Task: estimate the DFT-PBE result for SnZnPd4Lu2 in P4/mmm, #123.
Answer: atomic volume 18.3 Å³/atom

Task: estimate the DFT-r2SCAN result for SnCu2Ca in Fm-3m, #225.
Answer: ΔE_f -0.21 eV atom⁻¹

Task: estimate the HSEsol result for AgI (silver monoiodide) in P3m1, #156.
Answer: atomic volume 33.5 Å³/atom
In the lab, AgI (P6mm) shows a volume of 34.45 Å³/atom (diffraction).

Q: What does DFT-r2SCAN give for NaCsS in P4/nmm, #129?
A: The calculated direct band gap is 3.19 eV.

Task: estimate the diffusion Monte Carlo on cohesion (with LDA's fixed nodes) result for Ca7Si2Sb2 in R-3m, #166.
Answer: atomisation energy per atom calculated with diffusion QMC 3.25 eV atom⁻¹

Task: estimate the DFT-HSE06 result for Ag4Y5KO10 in P-3m1, #164.
Answer: calculated direct band gap 4.43 eV

Q: What does r2SCAN+rVV10 give for CuBa4O5 in Cmcm, #63?
A: The density ρ is 6.02 g/cc, the formation energy ΔE_cp relative to the most competing phases is 22 meV/atom and the crystal binding energy relative to isolated atoms is 5.19 eV atom⁻¹.

Q: What does DFT-PBE give for GdAsTe in P-62m, #189?
A: The magnetization M is 0.00 μ_B/atom.

Q: What does DFT-HSE06 give for V2TiH6 in I4/mmm, #139?
A: The calculated electronic band gap is 0.00 eV.

Task: estimate the DFT-r2SCAN result for Li2Mn2Hg13O3 in C2/m.
Answer: magnetization M 0.00 μ_B/atom

Q: What does r2SCAN+rVV10 give for VCdLiF6 in P-31c, #163?
A: The atomic volume is 11.9 Å³/atom.

Task: estimate the DFT-r2SCAN result for Sr(ClO4)2 in P-1.
Answer: magnetization M 0.00 μ_B/atom

Q: What does r2SCAN+U give for CuFe2(AsO4)2(OH)2 in P-1?
A: The density ρ is 4.34 g/cc and the formation energy ΔE_cp relative to the most competing phases is -22 meV/atom.

Q: What does DFT-HSE06 give for ilmenite-type CuVO3 in R-3?
A: The calculated direct band gap is 1.48 eV.

Q: What does DFT-r2SCAN give for Ra2HfO4 in I4/mmm?
A: The electronic contribution to the dielectric constant from r2SCAN is 4.10.

Q: What does DFT-r2SCAN give for PtCeSi2 in P4/nmm, #129?
A: The magnetization M is 0.00 μ_B/atom.

Task: estimate the DFT-r2SCAN result for LaNaSi2O6 in C2/c, #15.
Answer: calculated electronic band gap 5.34 eV

Task: estimate the r2SCAN+D4 result for NH4P4NH2I8 in P1, #1.
Answer: ΔE_f -0.20 eV atom⁻¹

Q: What does r2SCAN0 give for CsMgF3 in Pm-3m?
A: The magnetization M is 0.00 μ_B/atom.

Q: What does DFT-r2SCAN give for BeNi2H in I4mm, #107?
A: The magnetization M is 0.00 μ_B/atom.

Task: estimate the r2SCAN+D4 result for IrSeBr in Pnma, #62 (without spin polarization).
Answer: density ρ 8.69 g/cc

Q: What does r2SCAN+rVV10 give for VSCl in Pmmn, #59 (remark: the magnetic order is undecided)?
A: The maximum magnetic moment on an individual atom is 1.76 Bohr magnetons and the μ_0M is 0.39 T.

Q: What does DFT-r2SCAN give for PdMg in P4/mmm, #123 (without spin polarization)?
A: The ΔE_f is -0.72 eV atom⁻¹.

Task: estimate the r2SCAN+U result for MnBaF6 in R-3m, #166.
Answer: density ρ 4.61 g/cc
Experiment gives it a density of 4.58 g/cm³ (BaGeF6 type, X-ray density).